DFT results

Task: estimate the DFT-r2SCAN result for Sc4Pt2PdCu (R-3m, rhombohedral).
Answer: density of states within about 0.2 eV of the Fermi energy 0.573 states/eV per atom

Q: What does DD-r2SCANH give for C7H5NO5 (P-1) (+1.6% biaxial strain in the (100) plane)?
A: The calculated min. direct gap is 5.199 eV.

Task: estimate the r2SCAN+SOC result for Cs2NaCrF6 (Fm-3m, cubic).
Answer: net magnetic moment μ 0.30 μB per atom

Q: What does SevenNet-l3i5 (machine-learned potential) give for Zr4CrCN4 (I4mm, tetragonal)?
A: The atomic volume is 12.0 A^3/atom.

Q: What does DFT-HSE06 give for Y2GaAl4Si (Amm2, orthorhombic) (+1.5% biaxial strain in the (001) plane) (remark: doubtful)?
A: The elastic strain energy is 1.661 meV atom⁻¹.

Q: What does LDA (VWN) give for Co2Pt7 (P-31m, trigonal)?
A: The net magnetic moment μ is 0.64 μB per atom.

Task: estimate the DFT-r2SCAN result for MnFeCo3Ni3 (Cccm, orthorhombic) (remark: doubtful: it includes the strain energy of another functional's geometry).
Answer: formation energy from the elements -0.06 eV/atom

Q: What does DFT-r2SCAN give for BaLaAgSe3 (P21/m, monoclinic)?
A: The onset energy of strong light absorption (abs. coeff. 10/μm) is 2.888 eV, the R(589 nm) is 22.82 %, the refractive index at 589 nm is 2.829, the extinction coefficient at 589 nm is 0.034, the refractive index at 193 nm is 2.100 and the extinction coefficient at 193 nm is 1.699.

Task: estimate the optB88-vdW result for SnGeSSe (P21/m, monoclinic).
Answer: calculated Eg 0.89 eV

Task: estimate the SevenNet-0+D3(BJ) (machine-learned potential) result for In5Al2P5As2 (Imm2) (remark: without LO-TO splitting).
Answer: top zone-centre optical mode 390 cm-1

Q: What does BEEF-vdW give for niobium diarsenide (C2/m, monoclinic) (-1.2% biaxial strain in the (001) plane)?
A: The atomic volume is 18.2 A^3/atom.
Experimentally, unstrained NbAs2 (C2/m) has a volume of 18.01 Å³/atom (295 K, diffraction).

Q: What does r2SCAN+SOC give for AgAl4 (R-3m, rhombohedral) (-3.6% uniaxial strain along [1-100])?
A: The calculated Eg is 0.00 eV.

Q: What does DFT-PBEsol give for ScFe6Ge4 (R-3m) (spins parallel)?
A: The density of states within about 0.4 eV of the Fermi energy is 1.002 states/eV per atom, the spin polarisation near the Fermi level is -38.87 % and the maximum local spin moment is 1.705 μ_B.

Q: What does DFT-r2SCAN give for a nanosheet of WCrO6 (on the lattice of WMoO6)?
A: The mean nearest-neighbor separation is 1.731 Å, the distance between the outermost atomic planes is 6.006 Å and the ⟨d⟩ from the Cr site to its 5 NNs is 1.855 Å.

Q: What does MN15-L give for CaCuFeGe2 (I-4m2, tetragonal) (-2.4% biaxial strain in the (001) plane) (remark: not the ground state)?
A: The density of states within about 0.2 eV of the Fermi energy is 0.451 states/eV per atom, the spin polarisation near the Fermi level is -29.34 % and the maximum local spin moment is 3.074 μ_B.

Q: What does HSEsol give for YRu3AlAs (P-6m2, hexagonal)?
A: The calculated Eg is 0.00 eV.

Task: estimate the DFT-r2SCAN result for LuPd3 (Pm-3m, cubic).
Answer: atomic volume 16.7 A^3/atom
When it is measured, the volume is 16.35 Å³/atom (diffraction).

Q: What does r2SCAN+SOC give for Ti4Ga3Al (Pmm2, orthorhombic)?
A: The atomic volume is 16.0 A^3/atom.

Task: estimate the vdW-DF2 result for ZnBi2 (P-3m1, trigonal).
Answer: incompressibility 21 GPa

Q: What does DFT-r2SCAN give for Mg3NbAu4 (P4/mmm)?
A: The atomic volume is 17.4 A^3/atom.

Task: estimate the rev-vdW-DF2 result for Ba2AgCd4Al3 (P-4m2, tetragonal) (remark: doubtful: it includes the strain energy of another functional's geometry).
Answer: formation energy from the elements -0.23 eV/atom

Task: estimate the PET-OMat-S (machine-learned potential) result for HfCr3N2 (P4mm, tetragonal).
Answer: lowest ω_opt(Γ) (< 0 if imaginary) 112.0 cm-1

Task: estimate the PBEsol0 result for Ta2MoO8 (Cmm2, orthorhombic).
Answer: onset energy of strong light absorption (abs. coeff. 10/μm) 4.388 eV, R(589 nm) 14.90 %, refractive index at 589 nm 2.257, extinction coefficient at 589 nm 0.000, refractive index at 193 nm 2.042 and extinction coefficient at 193 nm 1.210

Task: estimate the SevenNet-0+D3(BJ) (machine-learned potential) result for potassium trisulfide (Cmc21, orthorhombic) (+2.4% uniaxial strain along [100], other dimensions held) (remark: doubtful: it relaxed to a cell whose proportions differ from the given one's by over 8%).
Answer: elastic strain energy 1.300 meV atom⁻¹ and uniaxial stress (tension positive) 0.648 GPa

Task: estimate the WC result for antifluorite beryllium carbide.
Answer: calculated Eg 1.11 eV

Task: estimate the MEAM (force field) result for B19 TiPt (+4.5% uniaxial strain along [010]).
Answer: elastic strain energy 10.27 meV atom⁻¹ and uniaxial stress (tension positive) 3.838 GPa

Task: estimate the WC result for Ba3SrGe2O8 (Amm2) (+1.5% shear strain between [100] and [010]).
Answer: calculated Eg 2.47 eV

Task: estimate the DFT-r2SCAN result for Hf2Ir2Co2InSn (P-4m2, tetragonal).
Answer: formation energy from the elements -0.62 eV/atom

Task: estimate the DFT-HSE06 result for Zn2Si2PSb2As (P1, triclinic).
Answer: lattice constant a 5.747 Å, cell parameter along the b axis 5.835 Å, c lattice constant 6.973 Å, crystal density 4.689 g/cm³ and mean nearest-neighbor separation 2.403 Å

Task: estimate the PET-OMat-S (machine-learned potential) result for MoSn2O6 (P42/mnm, tetragonal).
Answer: atomic volume 12.4 A^3/atom

Q: What does DFT-HSE06 give for Na2Li2MgZnTe4 (Cm, monoclinic) (+1.2% uniaxial strain along [010])?
A: The calculated min. direct gap is 1.986 eV, the mh* (harmonic average over directions) is 0.559 m_0, the elastic strain energy is 0.529 meV atom⁻¹ and the uniaxial stress (tension positive) is 0.514 GPa.

Q: What does PET-OMat-S (machine-learned potential) give for VAu3 (Pm-3m, cubic)?
A: The aggregate compressional wave velocity VP is 2.998 km s⁻¹, the isotropic aggregate VS is 0.884 km s⁻¹ and the θD from elastic constants is 115.5 K.